Simulation summary

Formula & Symmetry & lab value & Method & Remark & Theoretical bandgap energy [eV] \\
\hline
Mg3Ni9GeC2 & P-3m1 & - & r2SCAN meta-GGA & - & 0.0 \\
C8H9NO4S & P-1 & - & r²SCAN+rVV10 & - & 3.0 \\
cubic NpPtSb & F$\bar{4}$3m, cubic & - & HSE06 hybrid DFT & - & 0.5 \\
Cd2Os2O7 & Fd-3m & band gap = 0.08 eV (pyrochlore, resistivity) & HSE06 hybrid DFT & - & 1.6 \\
orthorhombic HfZr$_5$In$_6$ & Immm, orthorhombic & - & r2SCAN meta-GGA & - & 0.0 \\
PmYNb2O8 & I-4 & - & HSE06 hybrid DFT & 4f levels left out & 5.5 \\
Cs2GaVF6 & R-3m & - & HSE06 hybrid DFT & - & 3.7 \\
Y2AgZn3 & Fmmm & - & r2SCAN meta-GGA & - & 0.0 \\
monoclinic GaI$_2$ & C2/m, monoclinic & - & HSE06 hybrid DFT & - & 2.3 \\
BaCaZr2O6 & P4/mmm & - & HSE06 hybrid DFT & - & 4.8 \\
KPb2Cl5 & P21/c & band gap = 4.79 eV (monoclinic) & HSE06 hybrid DFT & - & 4.6 \\
ThTi2O6 & C2/m & - & HSE06 hybrid DFT & - & 4.7 \\
monoclinic FePdCl$_5$ & C2/c, monoclinic & - & HSE06 hybrid DFT & - & 2.1 \\
NaMg3(HPO4)2(PO4) & C2/c & - & HSE06 hybrid DFT & - & 7.4 \\
orthorhombic Tl$_2$Ag$_2$SnTe$_4$ & Fmm2, orthorhombic & - & r²SCAN+rVV10 & - & 0.5 \\
tetragonal CuInSe$_2$ & I$\bar{4}$2m, tetragonal & CuInSe2 (chalcopyrite, I-42d): band gap = 1.04 eV (single crystal, 300 K, spectroscopic ellipsometry) & HSE06 hybrid DFT & - & 2.1 \\
C16H20FNO2 & P1 & - & HSE06 hybrid DFT & - & 5.3 \\
monoclinic NiMnTe$_2$ & P2$_1$/c, monoclinic & - & r²SCAN+rVV10 & - & 0.0 \\
orthorhombic Ba$_4$AuSe$_3$ & Pmmm, orthorhombic & - & HSE06 hybrid DFT & - & 0.0 \\
orthorhombic NiB$_4$O$_7$ & Cmcm, orthorhombic & - & HSE06 hybrid DFT & - & 5.0 \\
triclinic Pb$_2$(AsF$_6$)(HF$_2$)F$_2$ & P$\bar{1}$, triclinic & - & HSE06 hybrid DFT & - & 6.1 \\
tetragonal NiZnGe & I4/mmm, tetragonal & - & r2SCAN meta-GGA & - & 0.0 \\
SbPO2Cl6 & P21/c & - & r²SCAN+rVV10 & - & 2.8 \\
orthorhombic WPd$_4$Cu & Pmmm, orthorhombic & - & r2SCAN meta-GGA & - & 0.0 \\